Calculated properties

Compound, Symmetry, Case, Theory, Remark, Ionization potential [eV], measured
ordered Mg0.4Zn0.6S, "I-4m2, tetragonal", "(100) slab, slab thickness = 5.8 Å", r2SCAN+D3(BJ), -, 6.00, -
yttrium fluoride, "P-3c1, trigonal", "(0001) slab, slab thickness = 10.4 Å", GGA-PBEsol, -, 8.80, -
BaHfSe3, "Cmcm, orthorhombic", "(001) slab, slab thickness = 13.0 Å", HSE, -, 5.01, -
scandium thiophosphate, -, "tin on the scandium site in a sheet, 1 out of 6", r2SCAN+rVV10, -, 5.84, -
Zn4O3S, I-42m, "(100) surface, 7.2 Å film", HSE, -, 5.12, -
NaTmS2O8, "P21/m, monoclinic", "(010) slab, slab thickness = 3.4 Å", GGA-PBEsol, -, 6.88, -
pseudobrookite-type iron dititanate, -, "(001) slab, slab thickness = 15.0 Å", HLE16, -, 5.84, -
rock-salt lead polonide, -, "(001) slab, slab thickness = 6.6 Å", HSE, -, 4.61, -
CaTlTeI, R3m, "sheet, 2 layers", HISS, doubtful, 6.60, -
ScCuSSe, "C2/m, monoclinic", "(100) slab, slab thickness = 12.4 Å", r2SCAN+D3(BJ), -, 4.81, -
RuFeP4, "P2/m, monoclinic", "(110) slab, slab thickness = 12.2 Å", HISS, -, 5.19, -
Bi2Sb2Te3, "R-3m, rhombohedral", "(11-20) slab, slab thickness = 8.7 Å", HISS, -, 4.61, -
ScZrTaO6, "P42nm, tetragonal", "(100) slab, slab thickness = 7.2 Å", r²SCAN, -, 7.90, -
AgZnInSe3, "Cm, monoclinic", "(010) slab, slab thickness = 8.3 Å", GGA-PBEsol, -, 5.54, -
anti-PbCl2-type rubidium telluride, -, "(010) slab, slab thickness = 5.5 Å", HISS, -, 3.08, Rb2Te (phase not stated): ionisation energy = 3.7 eV (photoemission threshold)
copper indium sulfide, -, "film, in (010) orientation,, thickness t ≈ 8 Å (ordered-cell indices)", HSE, -, 5.86, -
RbIF, "I4/mmm, tetragonal", "(101) slab, slab thickness = 8.1 Å", GGA-PBEsol, -, 4.23, -
Ag3PTe4, "Pmn21, orthorhombic", "(100) slab, slab thickness = 17.3 Å", r²SCAN, -, 4.71, -
MgVI4, "P2/m, monoclinic", "atomically thin sheet, 1L nanosheet", DFT-LDA, -, 4.73, -
YHOSe, "P21/m, monoclinic", "(010) slab, slab thickness = 11.8 Å", r2SCAN+D3(BJ), -, 5.11, -
SnGe4Se2Te3, "R3m, rhombohedral", "(11-20) slab, slab thickness = 6.2 Å", r²SCAN, doubtful: the cell's symmetry or starting geometry may have kept it from a lower structure, 5.10, -
silver aluminum telluride, -, "film, in (010) orientation,, slab thickness ca. 9 Å, Miller indices {110} in the underlying cubic lattice, Se substitution at the outermost Te positions", GGA-PBEsol, -, 5.44, -
lithium fluorosulfonate, "C2/m, monoclinic", "atomically thin sheet, 1L nanosheet", HSE, -, 9.42, -
RbLi2InCl6, "R-3, rhombohedral", "(11-20) slab, slab thickness = 12.7 Å", vdW-DF-C09, -, 7.18, -
magnesium hafnate, "R-3, rhombohedral", "(10-11) slab, slab thickness = 13.1 Å", WC, -, 6.13, -
Hf2ZrS4Se2, -, "neutral selenium-site vacancy (next to 1 Hf and 2 Zr) in a sheet, 27-atom supercell", HSE12, -, 5.06, -
K2TlPO4, "Imm2, orthorhombic", "(100) slab, slab thickness = 5.7 Å", r2SCAN+D4, -, 3.30, -
ordered ZrS1.5Se0.5, "Pmn21, orthorhombic", "atomically thin sheet, 2-layer-thick film", r2SCAN+D3(BJ), doubtful, 6.45, "ZrS1.5Se0.5 (alloy, P-3m1): ionisation energy = 6.74 eV ((001) face, photoemission threshold)"
AlBNP, "P3m1, trigonal", "(11-20) slab, slab thickness = 9.5 Å", TPSS, -, 5.01, -
cesium calcium bromide, "Cmcm, orthorhombic", "(100) slab, slab thickness = 8.6 Å", BLYP, -, 5.30, -
CdHg2Zn2S5, "R3m, rhombohedral", "(11-20) slab, slab thickness = 4.0 Å", HSEsol+SOC, -, 6.42, -
Sr2SeBr2, -, "sulfur on the bromine site in a sheet, 1 out of 14", r2SCAN+D3(BJ), doubtful, 6.93, -